First-principles data

We ran r2SCAN on tetragonal magnesium tin selenide (MgSnSe2) [P4/nmm] (remark: doubtful: it includes the strain energy of another functional's geometry) and found that its formation energy is -0.69 eV/atom.
We ran PBEsol on Nb6Zn7 [R-3m] and found that its density of states within about 0.4 eV of the Fermi level is 0.631 states/eV per atom.
We ran CHGNet 0.3.0 (machine-learned potential) on zinc-blende SnGe and found that its volume is 30.4 Å³/atom.
When 3C-GeC (+2.4% axial strain in the [111] direction) is calculated with GFN1-xTB (tight binding), the energy relative to the unstrained cell is 6.727 meV/atom and the uniaxial stress, positive in tension is 7.148 GPa.
We ran r2SCAN on rhombohedral InBGaAl2As5 [R3m] and found that its volume is 22.1 Å³/atom.
We ran SevenNet-l3i5 (machine-learned potential) on monoclinic magnesium cadmium zinc oxide (MgCdZnO3) [Cm] and found that its formation energy is -1.67 eV/atom.
We ran optB88-vdW on TaNbRu2 [P4/mmm] (+0.8% biaxial strain in the (001) plane) and found that its density of states within about 0.2 eV of the Fermi level is 0.939 states/eV per atom, its mean Fermi velocity is 3.631 10⁵ m/s and its mean in-plane stress, positive in tension is 2.518 GPa.
We ran HSE06 on a two-dimensional structure of mercury tin sulfide (HgSnS2) (remark: doubtful) and found that its electron affinity is 4.78 eV.
When rhombohedral MoSTe [R3m] is calculated with PBE+D3(BJ), the lowest optical phonon at the zone centre (negative if imaginary) is 162.4 cm⁻¹.
We ran r2SCAN on monoclinic titanium palladium silicide (Ti3PdSi4) [Pm] (+2% (001) biaxial strain) and found that its volume is 15.0 Å³/atom.
We ran rigid-ion Morse (force field) on tetragonal barium zirconium tin oxide (Ba3ZrSn2O9) [P4/mmm] and found that its shear modulus (Hill average) is 97.13 GPa, its Young's modulus (Hill average) is 243.0 GPa, its elastic constant C11 is 306.7 GPa, its elastic constant C12 is 91.28 GPa, its elastic constant C13 is 92.73 GPa and its elastic constant C33 is 298.1 GPa.
We ran MACE-MPA-0 (machine-learned potential) on orthorhombic Mn-Fe-Pd-Ni compound Mn2Fe2PdNi3 [Pmmm] (-1.5% axial strain in the [010] direction) and found that its volume is 12.3 Å³/atom.
When trigonal InGaAsBi [P3m1] is calculated with SevenNet-l3i5 (machine-learned potential), the volume is 32.0 Å³/atom.
We ran PBE on rhombohedral Be2Cd2SeTe3 [R3m] and found that its formation energy is -0.40 eV/atom.
When trigonal Ta3Si3CGe5 [P3m1] is calculated with PET-OMat-S (machine-learned potential), the elastic constant C44 is 27.26 GPa.
When trigonal Pb2Si4CGe5 [P3m1] (at a pressure of 3 GPa) is calculated with LDA, the density of states within about 0.4 eV of the Fermi level is 0.355 states/eV per atom.
When trigonal titanium niobium aluminum carbide (Ti2NbAlC2) [P3m1] is calculated with SevenNet-0 (machine-learned potential), the elastic constant C44 is 68.73 GPa.
We ran PBEsol on tetragonal cesium manganese phosphide (CsMnP) [P4/nmm] (AFM, alternating (110) planes) and found that its net magnetic moment is 0.00 μB/atom.
We ran r2SCAN on tetragonal potassium tantalum niobium oxide (K2TaNbO6) [P4/mmm] and found that its formation energy is -2.89 eV/atom.
We ran PBE on rock-salt AgCl [Fm-3m] and found that its volume is 22.0 Å³/atom. Measurements on it find a volume of 21.33 Å³/atom (diffraction).
When trigonal ScBN2 [P3m1] is calculated with PBE (remark: without LO-TO splitting), the highest zone-center phonon frequency is 1062 cm-1.
When simple cubic Bi [Pm-3m] is calculated with rVV10, the calculated band gap is 0.00 eV. In experiments on Bi (phase not stated), the band gap is 0.8 eV (monolayer, planar honeycomb bonded to SiC(0001), topologically nontrivial gap).
When monoclinic W2MoGeSi5 [Cm] is calculated with SevenNet-l3i5 (machine-learned potential), the shear modulus (Hill average) is 94.04 GPa and the Young's modulus (Hill average) is 245.7 GPa.
We ran HSE06@PBE on Ga5Al3N8 [Cm] (+2.4% biaxial strain in the (001) plane) and found that its calculated smallest direct gap is 3.425 eV.